Simulation summary

crystal  space group  system  functional  remark  result  measured
Ta3ZrO6  No. 148  -  DFT-PBEsol  -  bulk modulus 146 GPa  -
NaLi2BiBr6  R3  -  DFT-PBEsol  -  bulk modulus 21 GPa  -
Hf4Mg2CN  No. 164  -  DFT-PBEsol  -  density of states within about 0.2 eV of the Fermi level 0.592 states/eV per atom; shear modulus (Hill average) 65.40 GPa; Young's modulus (Hill average) 163.8 GPa; elastic constant C11 242.3 GPa; elastic constant C12 61.03 GPa; elastic constant C13 50.14 GPa  -
Zn4MoTi  No. 123  -  DFT-PBEsol  -  bulk modulus 135 GPa  -
K3Cs3Br2ClI3  No. 8  -  DFT-PBEsol  -  bulk modulus 12 GPa  -
Ga5AlP3Sb3  P3m1  -  r2SCAN+D3(BJ)  -  volume 24.1 Å³ per atom  -
cubic calcium metasilicate perovskite  No. 221  -  AM05  -  volume 9.1 Å³ per atom  CaSiO3 (P-1): volume = 12.56 Å³/atom (diffraction)
BaAl2PbO6  R-3  -  r2SCAN+rVV10  -  computed smallest direct gap 3.416 eV  -
Al5ScN6  No. 115  +1.6% biaxial strain parallel to (110), zero out-of-plane strain  DD-RSH-CAM  -  computed band gap 4.57 eV  -
Mg2Se3O  P21  on the lattice of Mg2S3O  r2SCAN+D4  -  mean electronic relative permittivity 7.753; long-wavelength refractive index (mean over directions) 2.784  -
Cu3RbSSe  No. 156  -  DFT-PBEsol  -  computed band gap 1.22 eV  -
Ir3Ni5Ta4  No. 12  -  MACE-MPA-0 (machine-learned potential)  -  bulk modulus 254 GPa  -
Sr2CN2F2  No. 164  under uniaxial strain of +0.5% in the [1-100] direction  DFT-HSE06  -  computed band gap 4.96 eV  -
In2Ti6C  No. 123  -  DFT-PBEsol  -  lowest optical phonon at the zone centre (negative if imaginary) 119.5 cm⁻¹  -
Co3Mo  No. 59  -  AM05  -  density of states within about 0.2 eV of the Fermi level 0.955 states/eV per atom; spin polarisation near the Fermi level -12.02 %; largest spin moment on one atom 0.626 μB  -
CuCaF6  No. 148  +0.8% biaxial strain parallel to (0001)  r2SCAN+D3(BJ)-ATM  -  spin polarisation near the Fermi level 100 %; largest spin moment on one atom 0.656 μB; energy relative to the unstrained cell 0.319 meV/atom; mean in-plane stress, positive in tension 0.327 GPa  -
Pd4PtAg4  I4/mmm  +1% uniaxial strain along [001]  PET-OMat-S (machine-learned potential)  without LO-TO splitting  highest zone-center phonon 168 cm⁻¹  -
SnPbHgO2Cl2  Cm  -  DFT-PBEsol  -  volume 21.2 Å³ per atom  -
ordered LiSn0.5Ge0.5S2  No. 121  -  DD-r2SCANH  -  computed band gap 2.64 eV  -
ZrPtF6  No. 148  -  DFT (LDA)  doubtful: it includes the strain energy of another functional's geometry  formation energy -2.61 eV per atom  -
ordered In0.5Ga0.5As0.5Sb0.5  No. 99  +0.75% biaxial strain parallel to (001)  DFT-HSE06  -  density of states within about 0.2 eV of the Fermi level 0.322 states/eV per atom; mean Fermi velocity 8.984 10⁵ m/s; energy relative to the unstrained cell 1.037 meV/atom; mean in-plane stress, positive in tension 0.663 GPa  -
ScYAsTe  No. 160  -  HISS  -  density of states within about 0.2 eV of the Fermi level 0.441 states/eV per atom; mean Fermi velocity 4.355 10⁵ m/s  -
TaLaBa2O6  No. 12  -  DFT-PBEsol  -  lowest optical phonon at the zone centre (negative if imaginary) 64.80 cm⁻¹  -
rock-salt CaSe  Fm-3m  -  TPSSh  -  computed band gap 2.79 eV  band gap = 3.85 eV
MgGeSnS3  P3m1  -  DFT-PBEsol  -  computed band gap 0.19 eV  -
SnSi2  No. 141  -0.75% biaxial strain parallel to (001)  GFN1-xTB (tight binding)  -  volume 24.8 Å³ per atom  -
Ba4AsBr4Cl  No. 71  -  optB86b-vdW  doubtful: it includes the strain energy of another functional's geometry  energy of mixing from Ba4AsBr5 and Ba4AsCl5 in the Immm structure 4.841 meV/atom  -
GeSn6C  No. 156  +1.2% biaxial strain parallel to (0001)  DFT-r2SCAN  -  lowest optical phonon at the zone centre (negative if imaginary) 30.37 cm⁻¹  -
MgZnSi2P4  I-4  -  WC  -  hole mass (harmonic mean over directions) 0.304 m_e; energy of mixing from MgSiP2 and ZnSiP2 in the I-42d structure 17.44 meV/atom  -
GaAl2N3  I-4m2  -4.5% uniaxial strain along [001], other dimensions held  rMGGAC  -  computed smallest direct gap 4.509 eV  GaAl2N3 (alloy, P63mc): band gap = 4.87 eV (film, optical transmittance and reflectance)
ZrHfLa2O7  No. 8  P = 10 GPa  DFT-r2SCAN  without LO-TO splitting  highest zone-center phonon 686 cm⁻¹  -
CdCu2GeSe3Te  No. 8  -  DFT-PBEsol  -  lowest optical phonon at the zone centre (negative if imaginary) 43.35 cm⁻¹  -